| formula | symmetry | method | bulk modulus K [GPa] | experiment |
|---|---|---|---|---|
| Bi2In2Pd3Co3 | Pmm2 | PET-OMat-S (machine-learned potential) | 97 | - |
| B1 zirconium nitride | - | DFT-PBE | 254 | bulk modulus = 216 GPa (single crystal, from measured single-crystal elastic constants) |